Simulation summary

Li4Hf3S8 (R-3m) by r2SCAN+rVV10 -> atomic volume 18.4 Å^3/atom
La3ScO6 (P2_1/c) by r2SCAN -> atomic volume 15.3 Å^3/atom
Sr2Sc2O5 (Cmce) by HSE06 -> atomic volume 12.7 Å^3/atom
β-Mg3As2, no spin by r2SCAN+rVV10 -> atomic volume 21.0 Å^3/atom; vs measured: Mg3As2 (Pn-3m): volume 22.70 Å³/atom (diffraction)
ZnSnAsP (I2_12_12_1) by r2SCAN -> atomic volume 23.9 Å^3/atom
LiCdInSe3 (P2_1) by r2SCAN+rVV10 -> atomic volume 26.7 Å^3/atom
Hf2CuP (P21/m) by r2SCAN -> atomic volume 16.4 Å^3/atom
Mg6SiO8 (Fm-3m) by HSE06 -> atomic volume 9.5 Å^3/atom
PbCuO2Cl (Cmcm) by r2SCAN+rVV10 -> atomic volume 17.4 Å^3/atom
η-Hf3N2 by PBEsol -> atomic volume 13.6 Å^3/atom
Mg3Te2Se (Cc) by HSEsol -> atomic volume 30.4 Å^3/atom
cubic CdSe (F-43m) by r2SCAN -> atomic volume 28.8 Å^3/atom; vs measured: CdSe (P63mc): volume 28.05 Å³/atom (diffraction)
SrTe3O8 (P42/m) by r2SCAN -> atomic volume 13.3 Å^3/atom; vs measured: volume 13.15 Å³/atom (295 K, diffraction)
La7InNb24O72 (Cm) by r2SCAN -> atomic volume 13.9 Å^3/atom
UPt8 (I4/mmm) by r2SCAN+rVV10 -> atomic volume 16.1 Å^3/atom
AcPd2Al5 (Immm) by r2SCAN -> atomic volume 19.2 Å^3/atom